{"formula": "Mg2ZrGeO6", "sg": "No. 146", "xc": "MACE-MPA-0 (machine-learned potential)", "Hill-averaged shear modulus G_H [GPa]": 79.50, "Hill-averaged Young's modulus [GPa]": 202.1, "single-crystal elastic constant C11 [GPa]": 273.0, "single-crystal elastic constant C12 [GPa]": 113.6, "single-crystal elastic constant C13 [GPa]": 79.01, "single-crystal elastic constant C33 [GPa]": 241.8}
{"formula": "Y6AlGaC2", "sg": "No. 225", "xc": "r²SCAN+rVV10", "Hill-averaged shear modulus G_H [GPa]": 71.39, "Hill-averaged Young's modulus [GPa]": 167.4, "single-crystal elastic constant C11 [GPa]": 191.6, "single-crystal elastic constant C12 [GPa]": 32.02, "single-crystal elastic constant C44 [GPa]": 66.30, "ν_VRH": 0.172}
{"formula": "InScN2", "sg": "No. 156", "xc": "DFT (PBEsol)", "Hill-averaged shear modulus G_H [GPa]": 46.87, "Hill-averaged Young's modulus [GPa]": 126.4, "single-crystal elastic constant C11 [GPa]": 224.5, "single-crystal elastic constant C12 [GPa]": 124.1, "single-crystal elastic constant C13 [GPa]": 106.7}
{"formula": "Cu2S", "sg": "No. 63", "xc": "WC", "remark": "doubtful: it relaxed to a cell whose proportions differ from the given one's by over 8%", "Hill-averaged shear modulus G_H [GPa]": 23.23, "Hill-averaged Young's modulus [GPa]": 61.80, "ν_VRH": 0.330, "v_L (polycrystal) [km/s]": 3.991, "speed of sound (shear waves, polycrystal) [km/s]": 2.009}
{"formula": "Ba2Zr2Hf3O12", "sg": "No. 148", "xc": "PET-OMat-S (machine-learned potential)", "Hill-averaged shear modulus G_H [GPa]": 62.02, "Hill-averaged Young's modulus [GPa]": 159.2, "single-crystal elastic constant C11 [GPa]": 261.4, "single-crystal elastic constant C12 [GPa]": 108.0, "single-crystal elastic constant C13 [GPa]": 72.57, "single-crystal elastic constant C33 [GPa]": 139.9}
{"formula": "AgAuSn", "sg": "No. 107", "xc": "MACE-MPA-0 (machine-learned potential)", "Hill-averaged shear modulus G_H [GPa]": 11.05, "Hill-averaged Young's modulus [GPa]": 31.53, "single-crystal elastic constant C11 [GPa]": 75.05, "single-crystal elastic constant C12 [GPa]": 69.13, "single-crystal elastic constant C13 [GPa]": 61.56, "single-crystal elastic constant C33 [GPa]": 124.7}
{"formula": "SiC", "sg": "P3m1", "xc": "PET-OMAD-S (machine-learned potential)", "Hill-averaged shear modulus G_H [GPa]": 177.4, "Hill-averaged Young's modulus [GPa]": 416.5, "energy per atom referenced to the P63mc structure [meV atom⁻¹]": 1.07, "measured": "SiC (6H, P63mc): Young's modulus 470 GPa (single crystal, 298 K, indentation on basal plane; platelets with minor 4H, indentation elastic recovery); SiC (phase not stated): shear modulus 170 GPa (polycrystal, 298 K)"}
{"formula": "SnSi4C5", "sg": "No. 160", "xc": "GFN1-xTB (tight binding)", "Hill-averaged shear modulus G_H [GPa]": 123.4, "Hill-averaged Young's modulus [GPa]": 307.1, "single-crystal elastic constant C11 [GPa]": 408.1, "single-crystal elastic constant C12 [GPa]": 119.6, "single-crystal elastic constant C13 [GPa]": 84.41}
{"formula": "wurtzite InP", "sg": "No. 186", "xc": "DFT (PBEsol)", "Hill-averaged shear modulus G_H [GPa]": 31.84, "Hill-averaged Young's modulus [GPa]": 82.52, "single-crystal elastic constant C11 [GPa]": 112.9, "single-crystal elastic constant C12 [GPa]": 49.21, "single-crystal elastic constant C13 [GPa]": 37.58, "measured": "InP (F-43m): shear modulus 34.3 GPa (isotropic average of measured elastic constants); InP (zincblende, F-43m): Young's modulus 92 GPa (single crystal, 300 K, any direction within (111) plane, derived from measured elastic constants, ultrasound velocity)"}
{"formula": "TaWC", "sg": "No. 156", "xc": "PET-OMAD-S (machine-learned potential)", "Hill-averaged shear modulus G_H [GPa]": 120.0, "Hill-averaged Young's modulus [GPa]": 314.1, "single-crystal elastic constant C11 [GPa]": 448.3, "single-crystal elastic constant C12 [GPa]": 161.0, "single-crystal elastic constant C13 [GPa]": 195.4, "single-crystal elastic constant C33 [GPa]": 474.7}
{"formula": "RuNi5Cu2Al8", "sg": "No. 65", "xc": "PET-OMat-S (machine-learned potential)", "Hill-averaged shear modulus G_H [GPa]": 65.23, "Hill-averaged Young's modulus [GPa]": 171.4, "ν_VRH": 0.314, "v_L (polycrystal) [km/s]": 6.267, "speed of sound (shear waves, polycrystal) [km/s]": 3.264, "Debye temperature from elastic constants [K]": 468.5}
{"formula": "Ba2SrZr3O9", "sg": "No. 25", "xc": "rigid-ion Morse (force field)", "remark": "doubtful", "Hill-averaged shear modulus G_H [GPa]": 102.5, "Hill-averaged Young's modulus [GPa]": 258.5, "ν_VRH": 0.262, "v_L (polycrystal) [km/s]": 7.336, "speed of sound (shear waves, polycrystal) [km/s]": 4.169, "Debye temperature from elastic constants [K]": 564.0}
{"formula": "RhFeCoSi", "sg": "No. 216", "xc": "MACE-MPA-0 (machine-learned potential)", "Hill-averaged shear modulus G_H [GPa]": 62.68, "Hill-averaged Young's modulus [GPa]": 172.4, "single-crystal elastic constant C11 [GPa]": 268.0, "single-crystal elastic constant C12 [GPa]": 211.1, "single-crystal elastic constant C44 [GPa]": 105.6, "ν_VRH": 0.375}
{"formula": "Pb2TiNbO6", "sg": "No. 123", "xc": "SevenNet-0 (machine-learned potential)", "Hill-averaged shear modulus G_H [GPa]": 69.62, "Hill-averaged Young's modulus [GPa]": 183.4, "single-crystal elastic constant C11 [GPa]": 256.4, "single-crystal elastic constant C12 [GPa]": 135.0, "single-crystal elastic constant C13 [GPa]": 109.3, "single-crystal elastic constant C33 [GPa]": 285.0}
{"formula": "KYAg10", "sg": "No. 191", "xc": "PET-OMAD-S (machine-learned potential)", "Hill-averaged shear modulus G_H [GPa]": 30.27, "Hill-averaged Young's modulus [GPa]": 80.49, "single-crystal elastic constant C11 [GPa]": 115.5, "single-crystal elastic constant C12 [GPa]": 54.91, "single-crystal elastic constant C13 [GPa]": 56.90, "single-crystal elastic constant C33 [GPa]": 143.8}
{"formula": "ThWB4", "sg": "No. 65", "xc": "SevenNet-0 (machine-learned potential)", "Hill-averaged shear modulus G_H [GPa]": 72.22, "Hill-averaged Young's modulus [GPa]": 192.3, "ν_VRH": 0.331, "v_L (polycrystal) [km/s]": 5.078, "speed of sound (shear waves, polycrystal) [km/s]": 2.551, "Debye temperature from elastic constants [K]": 377.9}
{"formula": "Mn2SeTe", "sg": "No. 115", "xc": "MACE-MPA-0 (machine-learned potential)", "remark": "not the ground state", "Hill-averaged shear modulus G_H [GPa]": 14.41, "Hill-averaged Young's modulus [GPa]": 38.81, "single-crystal elastic constant C11 [GPa]": 63.92, "single-crystal elastic constant C12 [GPa]": 25.46, "single-crystal elastic constant C13 [GPa]": 35.42, "single-crystal elastic constant C33 [GPa]": 57.87}
{"formula": "Na6Cl5Br", "sg": "No. 65", "xc": "SevenNet-l3i5 (machine-learned potential)", "Hill-averaged shear modulus G_H [GPa]": 13.05, "Hill-averaged Young's modulus [GPa]": 32.98, "ν_VRH": 0.264, "v_L (polycrystal) [km/s]": 4.208, "speed of sound (shear waves, polycrystal) [km/s]": 2.384, "Debye temperature from elastic constants [K]": 274.3}
{"formula": "BaSe", "sg": "No. 225", "case": "on the lattice of BaTe", "xc": "DFT-LDA", "Hill-averaged shear modulus G_H [GPa]": 17.66, "Hill-averaged Young's modulus [GPa]": 41.26, "single-crystal elastic constant C11 [GPa]": 45.29, "single-crystal elastic constant C12 [GPa]": 8.44, "single-crystal elastic constant C44 [GPa]": 17.17}
{"formula": "ZrTi2VS8", "sg": "No. 10", "xc": "SevenNet-0 (machine-learned potential)", "Hill-averaged shear modulus G_H [GPa]": 36.61, "Hill-averaged Young's modulus [GPa]": 88.91, "ν_VRH": 0.214, "v_L (polycrystal) [km/s]": 5.386, "speed of sound (shear waves, polycrystal) [km/s]": 3.248, "Debye temperature from elastic constants [K]": 395.8}
{"formula": "α-Ti", "xc": "GFN1-xTB (tight binding)", "Hill-averaged shear modulus G_H [GPa]": 56.03, "Hill-averaged Young's modulus [GPa]": 150.1, "single-crystal elastic constant C11 [GPa]": 246.1, "single-crystal elastic constant C12 [GPa]": 121.7, "single-crystal elastic constant C13 [GPa]": 108.1, "single-crystal elastic constant C33 [GPa]": 232.4, "measured": "shear modulus 44 GPa (alpha, hcp, commercially pure), Young's modulus 110 GPa (annealed), C11 162 GPa (hcp alpha, single crystal, ultrasonic), C12 92 GPa (hcp alpha, single crystal, ultrasonic), C13 69 GPa (hcp), C33 181 GPa (hcp)"}
{"formula": "Mg2HfSiO6", "sg": "No. 146", "xc": "DFT (PBE)", "Hill-averaged shear modulus G_H [GPa]": 88.27, "Hill-averaged Young's modulus [GPa]": 221.9, "single-crystal elastic constant C11 [GPa]": 330.8, "single-crystal elastic constant C12 [GPa]": 134.3, "single-crystal elastic constant C13 [GPa]": 65.33}
{"formula": "GaSb", "case": "on the lattice of AlSb", "xc": "DFT-LDA", "Hill-averaged shear modulus G_H [GPa]": 33.15, "Hill-averaged Young's modulus [GPa]": 81.45, "single-crystal elastic constant C11 [GPa]": 81.85, "single-crystal elastic constant C12 [GPa]": 34.11, "single-crystal elastic constant C44 [GPa]": 41.31, "ν_VRH": 0.229, "measured": "unstrained GaSb (F-43m): shear modulus 34.2 GPa (isotropic average of measured elastic constants), C11 88.34 GPa (single crystal, 300 K), C44 43.24 GPa (single crystal, 293 K, ultrasonic); unstrained GaSb (sphalerite, F-43m): Young's modulus 76 GPa, Poisson's ratio 0.3; unstrained GaSb (zincblende, F-43m): C12 40.26 GPa (298 K)"}
{"formula": "SnSi3", "sg": "No. 115", "xc": "DFT (PBEsol)", "Hill-averaged shear modulus G_H [GPa]": 46.47, "Hill-averaged Young's modulus [GPa]": 115.7, "single-crystal elastic constant C11 [GPa]": 144.6, "single-crystal elastic constant C12 [GPa]": 29.62, "single-crystal elastic constant C13 [GPa]": 52.54, "single-crystal elastic constant C33 [GPa]": 122.5}